| compound | symmetry | measured | method | volume [Å³/atom] |
|---|---|---|---|---|
| Sr2Ag7In | P-4m2 | - | r2SCAN | 23.7 |
| TaCoNi4 | F-43m | - | r2SCAN | 11.7 |
| Ta2FeNi9 | P4/mmm | - | r2SCAN | 11.7 |
| Ni2RuZnC | P4/mmm | - | r2SCAN | 11.2 |
| Rb3PbNp2O9 | P-3m1 | - | r2SCAN+U | 16.1 |
| Cm2MoN4 | Fddd | - | r2SCAN | 15.6 |
| Tl4WF7 | C2/m | - | r2SCAN+U | 20.7 |
| Sr3Fe2O5Cl2 | I4/mmm | volume 15.40 Å³/atom (diffraction) | r2SCAN+U | 15.6 |
| MnCo5Pt6 | P2/m | - | r2SCAN | 13.7 |
| Pt4Cu5Ag | Pmmm | - | r2SCAN | 13.7 |
| Ca10Sn6F | I-42m | - | r2SCAN | 29.6 |
| Ta4Nb2Fe7 | R-3m | - | r2SCAN | 14.4 |
| LaRhGe | P21/c | - | r2SCAN | 21.9 |
| Ra4PbTe5 | I4/mmm | - | r2SCAN+rVV10 | 44.6 |
| YbTiF6 | P-1 | - | r2SCAN+U | 16.4 |
| Cs2RbUBr8 | P2/m | - | r2SCAN+rVV10 | 42.1 |
| Y4RuAg3 | P4/mmm | - | r2SCAN | 22.7 |
| La3Rh2Cu2Ge4 | Immm | - | r2SCAN | 20.3 |
| Tl2HgNpCl8 | P2/m | - | r2SCAN+U | 33.9 |
| PtC2N2H8Cl2 | P-1 | volume 10.53 Å³/atom (294 K, diffraction) | r2SCAN+rVV10 | 10.0 |
| K6InBi3 | P-1 | - | r2SCAN+rVV10 | 42.1 |
| NaLi2AcBi2 | P-3m1 | - | r2SCAN+rVV10 | 27.0 |
| Ti6BiN | R-3m | - | r2SCAN | 16.4 |
| La2YGa2 | C2/m | - | r2SCAN | 28.6 |